Crystal & Space group & Case & Theory & Remark & Result & experiment \\
\hline
α-CsPbI3 & Pm-3m & - & DFT-r2SCAN & - & Hill shear modulus 7.89 GPa; VRH Young's modulus 20.47 GPa; c11 40.72 GPa; c12 4.90 GPa; c44 4.22 GPa & - \\
AlRe3 & Fm-3m & - & PET-MAD-S 1.6 (machine-learned potential) & - & Hill shear modulus 60.35 GPa; VRH Young's modulus 169.1 GPa; c11 316.5 GPa; c12 269.1 GPa; c44 110.6 GPa; Hill-averaged Poisson ratio 0.401 & - \\
ZnCd2Se2Te & P3m1 & - & PET-OMAD-S (machine-learned potential) & - & Hill shear modulus 16.88 GPa; VRH Young's modulus 45.54 GPa; c11 78.06 GPa; c12 38.67 GPa; c13 33.56 GPa; c33 83.84 GPa & - \\
monoclinic ZrMg4GeO8 & C2/m & - & rigid-ion Morse (force field) & - & Hill shear modulus 64.65 GPa; VRH Young's modulus 169.7 GPa; Hill-averaged Poisson ratio 0.312; polycrystalline P-wave velocity 7.616 km/s; speed of sound (shear waves, polycrystal) 3.979 km/s; Debye temperature from elastic wave velocities 590.5 K & - \\
monoclinic FeRuTe2Se2 & P2/m & - & DFT-PBE & doubtful & Hill shear modulus 72.15 GPa; VRH Young's modulus 176.8 GPa; Hill-averaged Poisson ratio 0.225; polycrystalline P-wave velocity 5.101 km/s; speed of sound (shear waves, polycrystal) 3.038 km/s; Debye temperature from elastic wave velocities 367.8 K & - \\
trigonal ordered Ge0.125Si0.875C & P3m1 & - & PET-OMat-S (machine-learned potential) & - & Hill shear modulus 177.7 GPa; VRH Young's modulus 412.7 GPa; c11 461.0 GPa; c12 98.81 GPa; c13 50.20 GPa; c33 507.3 GPa & - \\
orthorhombic ordered Sn0.1Ge0.9 & Imm2 & - & PET-OMAD-S (machine-learned potential) & - & Hill shear modulus 34.70 GPa; VRH Young's modulus 87.09 GPa & - \\
rhombohedral InGa2AlSb4 (indium gallium aluminum antimonide) & R3m & - & PET-MAD-S 1.6 (machine-learned potential) & - & Hill shear modulus 25.34 GPa; VRH Young's modulus 64.38 GPa; c11 84.18 GPa; c12 29.46 GPa; c13 24.99 GPa; c33 93.69 GPa & - \\
cubic barium metatitanate & - & under 4 GPa pressure, Pm-3m starting geometry & SevenNet-0 (machine-learned potential) & - & Hill shear modulus 104.3 GPa; VRH Young's modulus 261.5 GPa; c11 303.6 GPa; c12 113.4 GPa; c44 110.9 GPa & BaTiO3 (P4mm) at ambient pressure: shear modulus 38 GPa (ceramic, 298 K, about 99% dense, ultrasonic); BaTiO3 (cubic, Pm-3m) at ambient pressure: Young's modulus 120 GPa (ceramic, above Tc), C11 214 GPa, C12 140 GPa, C44 108 GPa (single crystal, paraelectric phase) \\
orthorhombic WTaCN & Pmm2 & - & MACE-MPA-0 (machine-learned potential) & - & Hill shear modulus 114.3 GPa; VRH Young's modulus 304.5 GPa & - \\
TaRu11 & R32 & - & PET-MAD-S 1.6 (machine-learned potential) & - & Hill shear modulus 132.6 GPa; VRH Young's modulus 338.7 GPa; c11 430.5 GPa; c12 178.0 GPa; c13 138.1 GPa; c33 514.8 GPa & - \\
orthorhombic Ba4AlSn3 intermetallic & Pmm2 & - & PET-MAD-S 1.6 (machine-learned potential) & - & Hill shear modulus 16.50 GPa; VRH Young's modulus 41.41 GPa; Hill-averaged Poisson ratio 0.255; polycrystalline P-wave velocity 3.187 km/s; speed of sound (shear waves, polycrystal) 1.829 km/s; Debye temperature from elastic wave velocities 178.0 K & - \\
orthorhombic W2NbSi6 (tungsten niobium silicide) & Fmmm & - & SevenNet-0 (machine-learned potential) & - & Hill shear modulus 62.45 GPa; VRH Young's modulus 170.0 GPa & - \\
bromargyrite (silver monobromide) & - & relaxed from P21/m & DFT-r2SCAN & - & Hill shear modulus 10.09 GPa; VRH Young's modulus 28.18 GPa; c11 66.22 GPa; c12 35.00 GPa; c44 7.46 GPa; ΔE relative to the B1 phase 0.03 meV/atom & shear modulus 8.7 GPa (isotropic-solid value), Young's modulus 24.7 GPa, C11 56.3 GPa (cubic, single crystal, 298 K), C12 33 GPa (single crystal, 293 K, ultrasonic), C44 7.2 GPa (bromyrite, single crystal, 299 K) \\
TiSiC2 & P3m1 & - & PET-OMAD-S (machine-learned potential) & - & Hill shear modulus 79.62 GPa; VRH Young's modulus 208.3 GPa; c11 321.6 GPa; c12 112.3 GPa; c13 107.7 GPa; c33 332.8 GPa & - \\
Sc6InN7 & C2/m & - & MACE-MPA-0 (machine-learned potential) & - & Hill shear modulus 144.4 GPa; VRH Young's modulus 344.4 GPa & - \\
NbSi2C3 & P3m1 & - & MACE-MPA-0 (machine-learned potential) & - & Hill shear modulus 76.80 GPa; VRH Young's modulus 199.4 GPa; c11 288.3 GPa; c12 111.7 GPa; c13 100.6 GPa; c33 281.1 GPa & - \\
WRe3 & P4/mmm & - & PET-OMat-S (machine-learned potential) & - & Hill shear modulus 78.88 GPa; VRH Young's modulus 219.2 GPa; c11 482.6 GPa; c12 192.0 GPa; c13 310.2 GPa; c33 377.6 GPa & - \\
hawleyite (cadmium monosulfide) & - & - & DFT-PBEsol & - & Hill shear modulus 17.81 GPa; VRH Young's modulus 48.79 GPa; c11 75.59 GPa; c12 56.00 GPa; c44 26.56 GPa & CdS (P63mc): shear modulus 15 GPa, Young's modulus 41 GPa (polycrystal, 298 K) \\
monoclinic Sr (strontium) & C2/m & - & PET-OMAD-S (machine-learned potential) & - & Hill shear modulus 6.22 GPa; VRH Young's modulus 15.85 GPa; structural energy difference ΔE relative to the fcc phase 4.08 meV/atom; Hill-averaged Poisson ratio 0.274; polycrystalline P-wave velocity 2.673 km/s; speed of sound (shear waves, polycrystal) 1.492 km/s & Sr (Fm-3m): longitudinal speed of sound 2.7 km/s; Sr (fcc, Fm-3m): Poisson's ratio 0.28 (polycrystal, derived from measured elastic moduli), transverse speed of sound 1530 m/s (298 K); Sr (α (A1), Fm-3m): shear modulus 6.03 GPa (298 K), Young's modulus 15.7 GPa (298 K) \\
trigonal Pt2NiCu3 intermetallic & P-3m1 & - & EAM (force field) & - & Hill shear modulus 44.67 GPa; VRH Young's modulus 122.3 GPa; c11 234.6 GPa; c12 129.5 GPa; c13 107.1 GPa; c33 249.9 GPa & - \\
bcc elemental iron & Im-3m & - & MEAM (force field) & - & Hill shear modulus 86.20 GPa; VRH Young's modulus 221.9 GPa; c11 242.3 GPa; c12 139.0 GPa; c44 121.5 GPa & shear modulus 80.26 GPa (alpha, bcc), Young's modulus 211.4 GPa (293 K, soft), C11 237 GPa (α, bcc, single crystal, 298 K), C12 136 GPa (bcc, single crystal, 300 K, adiabatic), C44 118 GPa (bcc, single crystal, 298 K) \\
MnAgAl2 & P4/mmm & - & MACE-MPA-0 (machine-learned potential) & - & Hill shear modulus 44.65 GPa; VRH Young's modulus 118.1 GPa; c11 213.4 GPa; c12 59.87 GPa; c13 91.93 GPa; c33 115.4 GPa & - \\
rhombohedral InF3 (indium trifluoride) & R-3c & - & DFT-r2SCAN & - & Hill shear modulus 22.44 GPa; VRH Young's modulus 51.48 GPa; c11 44.08 GPa; c12 -3.70 GPa; c13 27.09 GPa; c33 77.06 GPa & - \\
cubic MgPt2 intermetallic & Fd-3m & lattice parameters set to NaPt2 values & PET-OMAD-S (machine-learned potential) & - & Hill shear modulus 64.17 GPa; VRH Young's modulus 167.5 GPa; c11 200.4 GPa; c12 114.8 GPa; c44 84.15 GPa; Hill-averaged Poisson ratio 0.305 & - \\
Nb3WSi2 & C2 & - & PET-MAD-S 1.6 (machine-learned potential) & - & Hill shear modulus 114.1 GPa; VRH Young's modulus 282.5 GPa; Hill-averaged Poisson ratio 0.238; polycrystalline P-wave velocity 6.035 km/s; speed of sound (shear waves, polycrystal) 3.539 km/s; Debye temperature from elastic wave velocities 465.9 K & - \\
NaYF4 & R-3m & - & PET-MAD-S 1.6 (machine-learned potential) & - & Hill shear modulus 36.55 GPa; VRH Young's modulus 90.51 GPa; c11 142.0 GPa; c12 46.71 GPa; c13 25.85 GPa; c33 72.63 GPa & - \\
RbCdBr3 & Pm-3m & - & PBE+D3(BJ) & - & Hill shear modulus 12.33 GPa; VRH Young's modulus 32.27 GPa; c11 52.32 GPa; c12 16.02 GPa; c44 9.47 GPa & - \\
ZrGeO4 & I-4m2 & - & DFT-PBE & - & Hill shear modulus 54.24 GPa; VRH Young's modulus 146.7 GPa; c11 280.9 GPa; c12 91.97 GPa; c13 126.1 GPa & - \\
LaAs2FeO6 & R3m & - & PET-OMat-S (machine-learned potential) & - & Hill shear modulus 16.45 GPa; VRH Young's modulus 45.67 GPa; Hill-averaged Poisson ratio 0.388; polycrystalline P-wave velocity 4.613 km/s; speed of sound (shear waves, polycrystal) 1.973 km/s; Debye temperature from elastic wave velocities 256.6 K & - \\
cubic YHg intermetallic & Pm-3m & - & CHGNet 0.3.0 (machine-learned potential) & - & Hill shear modulus 8.69 GPa; VRH Young's modulus 24.86 GPa; c11 67.16 GPa; c12 55.88 GPa; c44 11.61 GPa; Hill-averaged Poisson ratio 0.430 & - \\
orthorhombic ordered Sn1.5Ge0.5C & Cmc2_1 & - & PET-MAD-S 1.6 (machine-learned potential) & - & Hill shear modulus 52.41 GPa; VRH Young's modulus 132.4 GPa; Hill-averaged Poisson ratio 0.263; Vickers hardness H_V from an empirical formula 7.914 GPa; polycrystalline P-wave velocity 5.034 km/s; speed of sound (shear waves, polycrystal) 2.854 km/s & - \\